CdZnH2O2F2 in #6 by PBEsol+D3(BJ) -> CBM effective mass 0.36 m₀
PdPtScY in #216 by r²SCAN -> cell volume per atom 19.5 A^3/atom
Al2ZnTi in #139 by r²SCAN -> mass density 4.436 g/cm3, average distance from each atom to its closest neighbor 2.708 Å, a 3.830 Å, unit-cell parameter c 8.536 Å, average distance from the Ti site to its 12 nearest neighbors 2.814 Å
Pt6Al2B in Fm-3m by PBEsol -> electronic density of states near the Fermi level (within about 0.2 eV) 0.465 states/eV per atom
MgO in #176 by r²SCAN -> cell volume per atom 14.2 A^3/atom; vs experiment: MgO (Fm-3m): volume 9.33 Å³/atom (298 K, diffraction)
MgRbSb in #129 by r²SCAN -> ΔH_f -0.73 eV atom⁻¹
SnBeLi2S4 in #82 by MACE-MPA-0 (machine-learned potential) -> isotropic shear modulus μ (Hill approximation) 22.31 GPa, E_VRH 57.13 GPa, single-crystal elastic constant C11 61.91 GPa, single-crystal elastic constant C12 28.06 GPa, single-crystal elastic constant C13 37.82 GPa, single-crystal elastic constant C33 59.49 GPa
As2O2Se in #139 by r²SCAN -> ΔH_f -0.45 eV atom⁻¹
Co2TaB2 in #139, -2.25% biaxial strain in the (110) plane by PBEsol+DMFT -> calculated VBM–CBM gap 0.00 eV
Pd2Nb5Hf in #71 by PBEsol -> calculated VBM–CBM gap 0.00 eV
InTe in R-3m, -2.4% biaxial strain in the (0001) plane by r2SCAN+D3(BJ) -> strain energy E_s 9.126 meV per atom, half-trace of the in-plane stress tensor (compression negative) -1.738 GPa
GaCuTeS in #9 by AM05 -> cell volume per atom 22.3 A^3/atom
Nb4Rh4Sn3Sb in P-43m by PET-OMat-S (machine-learned potential) -> cell volume per atom 19.9 A^3/atom
B19 PdTi in #51 by r2SCAN+SOC -> cell volume per atom 15.4 A^3/atom; vs experiment: PdTi (Pm-3m): volume 16.08 Å³/atom (diffraction)
SnPb6Te7 in #166 by HSE06 -> calculated direct gap E_g,dir 1.002 eV
Al5Pd in #140 by PET-MAD-S 1.6 (machine-learned potential) -> incompressibility 98 GPa
Mg2K2Si2O7 in #162, at 1.5 GPa by mTASK -> calculated direct gap E_g,dir 8.744 eV
V4TiZr3Ge4 in #107 by r²SCAN -> lowest zone-centre optic mode frequency (negative when imaginary) 122.9 cm⁻¹
Sn2Ge5Si in #156, +3% uniaxial strain along [0001], other dimensions held by r²SCAN -> average distance from each atom to its closest neighbor 2.522 Å, shortest center-to-vertex distance in the Sn coordination polyhedron 2.584 Å, maximum distance from Sn to its first-shell neighbors 2.730 Å
Cu2GaAsSe4 in I-42m by PBEsol (remark: doubtful: the cell is unstable against strain in DFT) -> single-crystal elastic constant C11 82.12 GPa, single-crystal elastic constant C12 63.26 GPa, single-crystal elastic constant C13 58.32 GPa, single-crystal elastic constant C33 79.24 GPa, single-crystal elastic constant C44 -7.56 GPa
Ga2CdTe2Se2 in #5 by r²SCAN -> ΔH_f -0.60 eV atom⁻¹
ZnMgO2 in #129, -3% biaxial strain in the (001) plane by HSE06+BSE -> 589 nm refractive index with excitonic contributions included 1.970
Mg3Ba3AsP2H3 in #146 by SG4 -> CBM effective mass 0.36 m₀
Ti2W3NbC3 in #156 by WC (remark: doubtful: it includes the strain energy of another functional's geometry) -> ΔH_f -0.42 eV atom⁻¹
Li2YScSe3S in Pm by PBEsol -> cell volume per atom 20.4 A^3/atom
RuW2TiN2 in #44 by HISS -> calculated VBM–CBM gap 0.00 eV
IrAsTe in #31 by r2SCAN-L -> cell volume per atom 21.0 A^3/atom
CoFe2 in #164 by PBEsol -> ΔH_f -0.03 eV atom⁻¹
Sb3Al2N5 in #119 by r²SCAN (remark: doubtful: two programs disagree under PBEsol) -> ΔH_f -0.12 eV atom⁻¹
VSrF6 in #166, +1% biaxial strain in the (11-20) plane by HSE06 (remark: doubtful: the cells may differ in a second way, such as a distortion that only some of them made, so their differences needn't come from the stated change; without LO-TO splitting) -> top zone-centre optical mode 644 cm⁻¹
Ca2MgAu in Cmmm by AM05 -> electronic density of states near the Fermi level (within about 0.4 eV) 0.712 states/eV per atom
Zn3SSe2 in P3m1 by PBEsol on HSE06 bands+SOC -> directionally averaged electron mobility at room temperature 579.2 cm²/Vs, μ_e in the basal plane at room temperature 579.1 cm²/Vs, 300 K electron mobility along the crystallographic c-axis 579.6 cm²/Vs, direction-averaged hole drift mobility at room temperature 75.91 cm²/Vs, 300 K ab-plane hole mobility μ_h 101.9 cm²/Vs, hole drift mobility μ_p (∥ c, T = 300 K) 23.94 cm²/Vs